Computed values

NiCu2Al [R-3m] was studied in PET-OMat-S (machine-learned potential) (remark: without LO-TO splitting), where its ω_max(Γ) equals 333 1/cm.
rock-salt calcium telluride (-1% uniaxial strain along [001]) was studied in PET-MAD-S 1.6 (machine-learned potential) (remark: without LO-TO splitting), where its ω_max(Γ) equals 169 1/cm.
Within DFT-PBE, zinc metasilicate (ZnSiO3) [C2/m, monoclinic] (remark: without LO-TO splitting) is found to have an ω_max(Γ) of 879 1/cm.
Within PET-OMat-S (machine-learned potential), orthorhombic chromium monoboride (-1% uniaxial strain along [010]) (remark: without LO-TO splitting) is found to have an ω_max(Γ) of 821 1/cm.
Within DFT-PBE, HCdOCl [P63mc, hexagonal] (remark: without LO-TO splitting) is found to have an ω_max(Γ) of 3646 1/cm.
When GaSb (F-43m) is measured, the highest zone-centre phonon is 225.6 cm⁻¹ (zinc blende, Raman scattering). Within DFT-r2SCAN, zinc-blende gallium antimonide [F-43m, cubic] (remark: without LO-TO splitting) is found to have an ω_max(Γ) of 224 1/cm.
Within PET-OMat-S (machine-learned potential), W4GeSi7 [Pm, monoclinic] (remark: without LO-TO splitting) is found to have an ω_max(Γ) of 419 1/cm.
Sc5AlN6 [P31m] was studied in PET-OMat-S (machine-learned potential) (remark: without LO-TO splitting), where its ω_max(Γ) equals 651 1/cm.
Experimentally, GaAs (P63mc) has a highest zone-centre phonon of 267 cm⁻¹ (nanostructure, Raman scattering at room temperature). Within DFT-PBE, wurtzite gallium(III) arsenide (at 0.5 GPa) (remark: without LO-TO splitting) is found to have an ω_max(Γ) of 261 1/cm.
FePtCo6 [P4/mmm, tetragonal] was studied in SevenNet-l3i5 (machine-learned potential) (remark: without LO-TO splitting), where its ω_max(Γ) equals 260 1/cm.
A sheet of WMoSe4 (+2.4% uniaxial strain along a shortest lattice vector, other dimensions held) was studied in DFT-PBEsol (remark: without LO-TO splitting), where its ω_max(Γ) equals 340 1/cm.
In experiments on AlN (F-43m), the highest zone-centre phonon is 646 cm⁻¹ (film, infrared spectroscopic ellipsometry). aluminum nitride (AlN) [P63mc, hexagonal] (on the lattice of NbN) was studied in DFT-PBEsol (remark: without LO-TO splitting), where its ω_max(Γ) equals 659 1/cm.
Within PET-OMat-S (machine-learned potential), CoPd3Ge2Si2 [P4mm, tetragonal] (remark: without LO-TO splitting) is found to have an ω_max(Γ) of 307 1/cm.
Within vdW-DF2, RuCuAl [F-43m, cubic] (+1.5% biaxial strain in the (111) plane) (remark: without LO-TO splitting) is found to have an ω_max(Γ) of 250 1/cm.
Experimentally, BN (hexagonal, AA' stacking, P63/mmc) has a highest zone-centre phonon of 1366 cm⁻¹ (Raman spectroscopy). Within DFT (LDA), boron nitride (BN) [P-6m2, hexagonal] (remark: without LO-TO splitting) is found to have an ω_max(Γ) of 1397 1/cm.
Within GFN1-xTB (tight binding), B5P3As2 [R3m, rhombohedral] (remark: without LO-TO splitting) is found to have an ω_max(Γ) of 765 1/cm.
cubic cesium tin tribromide (+1% uniaxial strain along [110]) was studied in PBE+D3(BJ) (remark: without LO-TO splitting), where its ω_max(Γ) equals 52 1/cm.
In the lab, unstrained TiO2 (rutile, P42/mnm) shows a highest zone-centre phonon of 826 cm⁻¹ (B2g, highest Raman-active mode). Within DFT-r2SCAN, rutile (titania) (+1.5% biaxial strain in the (001) plane, other dimensions held) (remark: without LO-TO splitting) is found to have an ω_max(Γ) of 776 1/cm.
Within SevenNet-0 (machine-learned potential), YHF2 [P4/mmm, tetragonal] (remark: without LO-TO splitting) is found to have an ω_max(Γ) of 1830 1/cm.
TiPBr [P3m1, trigonal] was studied in MACE-MPA-0+D3(BJ) (machine-learned potential) (remark: without LO-TO splitting), where its ω_max(Γ) equals 294 1/cm.
Hf3Ge3N8 [R3, rhombohedral] was studied in SevenNet-0 (machine-learned potential) (remark: without LO-TO splitting), where its ω_max(Γ) equals 766 1/cm.
Within DFT-PBE, L10 PtZn (remark: without LO-TO splitting) is found to have an ω_max(Γ) of 190 1/cm.
rock-salt tin monoselenide (-1.5% uniaxial strain along [001]) was studied in DFT (LDA) (remark: without LO-TO splitting), where its ω_max(Γ) equals 74 1/cm.
Within PET-OMAD-S (machine-learned potential), vacancy-ordered double perovskite caesium hafnium iodide (+3% biaxial strain in the (110) plane, other dimensions held) (remark: without LO-TO splitting) is found to have an ω_max(Γ) of 149 1/cm.